Formula; Space group; Case; observed; Method; Remark; Result
tetragonal TiPt2O6; No. 136; -; -; DFT (r2SCAN); -; "ρ 9.17 g/cc; signed distance to the hull of all other phases (positive above) 8 meV atom⁻¹; atomization energy per atom 5.19 eV atom⁻¹"
rutile-type ZrO2; -; -; ZrO2 (phase not stated): bulk modulus 212 GPa; DFT (r2SCAN); -; bulk modulus B 213 GPa
monoclinic HgCu2SiTe3S; No. 8; -; -; phonons at Γ and the response to a field (r²SCAN+rVV10); -; "low-frequency dielectric constant used as input to AMSET 16.4; effective PO phonon energy ħω_PO 12 meV"
trigonal Bi2Mg2Th; No. 164; -; -; DFT (r2SCAN); -; magnetization M 0.0 μ_B/atom
trigonal Pd2RhHf2MgSb3; No. 156; -; -; DFT (r2SCAN); -; bulk modulus B 121 GPa
hexagonal MoN; No. 187; -; MoN (phase not stated): density 9180 kg/m³, or 9.18 g/cm³; DFT (r2SCAN); -; "ρ 9.13 g/cc; signed distance to the hull of all other phases (positive above) 59 meV atom⁻¹; atomization energy per atom 5.70 eV atom⁻¹; density of states at the Fermi energy 0.37 per eV per atom"
cubic WInBaKO6; No. 216; -; -; DFT (r2SCAN); -; magnetization M 0.0 μ_B/atom
orthorhombic Ga2PbO4; No. 62; -; -; DFT (PBEsol); -; heat of formation -1.6 eV atom⁻¹
orthorhombic Be3GeS5; No. 20; temperature: 300, grain: 20, mass of: Ge, mass: 18.0; -; Boltzmann equation in the hybrid HSE06, with Ge's mass set to 18; -; "κC/(κP + κC) at T = 300 K (phonon BTE, HSE06, mass substitution on one element) 1.00 %; 4ph share of the total scattering rate of heat-carrying phonons at 300 K (HSE06 phonon BTE, mass substitution on one element) 4.0 %; 50% heat accumulation mean free path Λ50 at 300 K from the Boltzmann transport equation (HSE06, mass substitution on one element) 159.6 nm; lattice thermal conductivity along the a axis at 300 K from the Boltzmann transport equation using HSE06, with the mass of one element altered 31.13 W/mK; HSE06 phonon thermal conductivity in the b direction at 300 K from Boltzmann transport theory with one element's mass artificially altered 36.63 W/mK; lattice thermal conductivity along the c axis at 300 K (BTE, HSE06) with the atomic mass of one element altered 37.44 W/mK"
trigonal CsSb3O8; No. 164; carriers: electrons; -; PBEsol, with the gap widened to HSE06's; -; "electronic part of the relative permittivity after widening the bandgap to that of HSE06 2.7; static relative permittivity εr with the bandgap opened to match HSE06 6.9"
rutile SnO2; -; -; bulk modulus 203 GPa (rutile); DFT (r2SCAN); -; bulk modulus B 207 GPa
orthorhombic ScCa2NaO4; No. 65; temperature: 300, grain: 20; -; Boltzmann equation in r²SCAN; -; "average lattice thermal conductivity at 300 K from the Boltzmann transport equation with r2SCAN 10.47 W/mK; smallest principal value of the lattice thermal conductivity tensor at 300 K from the Boltzmann transport equation with r²SCAN 9.30 W/mK; ratio of maximum to minimum directional lattice thermal conductivity at 300 K from the Boltzmann transport equation with the r2SCAN functional 1.33; ⟨Γ/ω⟩ (phonon BTE, r2SCAN, 300 K) 1.87 %; relative coherence contribution to the lattice thermal conductivity at 300 K (BTE, r2SCAN) 4.01 %; r²SCAN κl,avg at T = 300 K and grain size d = 20 nm 4.5 W/mK"
tetragonal ZnCdSi2As4; No. 82; -; -; r²SCANh; without LO-TO splitting; maximum zone-center phonon frequency (no LO-TO splitting) 401 cm-1
monoclinic Bi7YTl8O16; No. 3; -; -; DFT (r2SCAN); -; "modulus of rigidity 9 GPa; elastic modulus 23 GPa"
LaSmCu2O4; R-3m; -; -; hybrid DFT (HSE06); -; mean atomic volume 17 Å3/atom
Pb2Bi2Te2Se3; P-3m1; -; -; HSE06+D3; -; "theoretical minimum direct band gap 0.48 eV; ρ 8.31 g/cc; signed distance to the hull of all other phases (positive above) 0 meV atom⁻¹"
(10-11) trigonal Re6Sr4O19 surface; No. 164; -; -; DFT (r2SCAN); -; surface energy per unit area 0.9 J m-2
tetragonal Au2MgO4; No. 80; -; -; DFT (r2SCAN); -; bulk modulus B 115 GPa
tetragonal SnCdAg2Se4; No. 82; temperature: 300, bands: hse06, carriers: holes, doping: 19; -; AMSET without the carriers' screening of phonons (r²SCAN's bands fitted to HSE06's, with spin-orbit coupling); -; "S (AMSET, p = 10¹⁹ cm⁻³, T = 300 K) 278 μV/K; maximum p-type power factor at 300 K from AMSET 8.0 μW/(cm K²); maximum p-type power factor along the best axis at 300 K from AMSET 8.2 μW/(cm K²); best-to-worst-axis S²σ ratio at 300 K from AMSET, at the hole concentration that maximises the best-axis S²σ 1.1; ZT_max (p-type, T = 300 K, κph assumed) 0.18"
CuBS2; I-42d; -; optical gap 3.61 eV (at an unstated temperature, by diffuse reflectance, on a powder); DD-r²SCANH with spin-orbit coupling; -; theoretical band gap 2.8 eV
monoclinic SnPtSe4; No. 13; carriers: electrons, per-atom: 0.05; -; DFT (r2SCAN); -; "r2SCAN-calculated critical temperature for superconductivity at an electron doping level of 0.05 per atom 3.5 K; Tc (anisotropic, r2SCAN, 0.05 e⁻/atom doping) 3.9 K; r2SCAN electron-phonon coupling constant λ at a doping of 0.05 electrons per atom 0.61; ω_log (r2SCAN, electron doping of 0.05 e/atom) 13.7 meV"
orthorhombic TaAg3S4; No. 31; -; -; r²SCAN+rVV10; with a line 86% as strong at 387 cm⁻¹; strongest IR peak position 401 cm-1
rhombohedral Tm3S2; No. 166; -; -; DFT (r2SCAN); 4f moments left out; magnetization M 0.2 μ_B/atom
(20-1) monoclinic MgSi4C3N10 surface; No. 3; -; -; DFT (r2SCAN); may be polar; surface energy per unit area 1.4 J m-2